{"formula": "infinite-layer CaCuO2", "xc": "CHGNet 0.3.0 (machine-learned potential)", "volume [Å³/atom]": 12}
{"formula": "TaVTe8", "sg": "P422", "case": "+1.2% biaxial strain in the (110) plane", "xc": "SevenNet-l3i5 (machine-learned potential)", "volume [Å³/atom]": 31}
{"formula": "orthorhombic Sr2Cu3InO7", "sg": "No. 47", "case": "at 2 GPa", "xc": "PET-MAD-S 1.6 (machine-learned potential)", "volume [Å³/atom]": 12}
{"formula": "orthorhombic ZrTaSi2", "sg": "No. 65", "xc": "PET-MAD-S 1.6 (machine-learned potential)", "volume [Å³/atom]": 17}
{"formula": "orthorhombic Ba2BiTaO6", "sg": "No. 38", "xc": "MACE-MPA-0 (machine-learned potential)", "volume [Å³/atom]": 17}
{"formula": "tetragonal Ca2TiZrO6", "sg": "No. 123", "xc": "PBEsol", "volume [Å³/atom]": 13}
{"formula": "tetragonal PdFeZn2", "sg": "No. 123", "xc": "PBE", "volume [Å³/atom]": 14}
{"formula": "monoclinic indium germanate", "case": "-1.6% uniaxial strain along [100]", "xc": "PET-OMat-S (machine-learned potential)", "volume [Å³/atom]": 13, "experiment": "unstrained In2Ge2O7 (C2/m): volume = 12.54 Å³/atom (diffraction)"}